{"compound": "PbF2", "space_group": "Fm-3m", "method": "r2SCAN+D4", "highest Γ phonon frequency (with NAC) [cm-1]": 323, "wavenumber of the LO mode at the zone centre [cm-1]": 323, "expt.": "zone-centre LO phonon = 338 cm⁻¹ (fluorite, 298 K)"}
{"compound": "calcium iridate (CaIrO3)", "space_group": "Cmcm, No. 63", "method": "PBEsol, at 300 K with vibrations, on the crystal relaxed again in that", "cell volume per atom [Å^3/atom]": 11.3, "expt.": "volume = 11.34 Å³/atom (diffraction)"}
{"compound": "kesterite-type CZTS", "method": "vdW-DF-cx", "formation enthalpy [eV atom⁻¹]": -0.48, "expt.": "formation enthalpy = -468 kJ/mol (at 298 K, by reaction calorimetry from simple sulphides)"}
{"compound": "titanite (calcium titanium silicate)", "space_group": "C2/c, No. 15", "method": "rev-vdW-DF2", "compression modulus [GPa]": 128, "expt.": "bulk modulus = 131.4 GPa (titanite structure, A2/a, isothermal, high-pressure phase, fit to data above 3.6 GPa, K' fixed at 4, high-pressure X-ray diffraction)"}
{"compound": "Bi12TiO20", "space_group": "I23, No. 197", "method": "AM05", "cell volume per atom [Å^3/atom]": 16.1, "expt.": "volume = 16.09 Å³/atom (293 K, diffraction)"}
{"compound": "rock-salt RbBr", "space_group": "Fm-3m", "method": "BLYP", "static k value": 6.0, "expt.": "static permittivity = 4.88 (single crystal, 298 K)"}
{"compound": "grossular (Ca3Al2Si3O12)", "method": "r2SCAN+rVV10", "cell volume per atom [Å^3/atom]": 10.3, "expt.": "volume = 10.44 Å³/atom (diffraction)"}
{"compound": "ZnWO4", "space_group": "P2/c", "method": "PBE+U", "high-frequency dielectric constant ε∞": 5.10}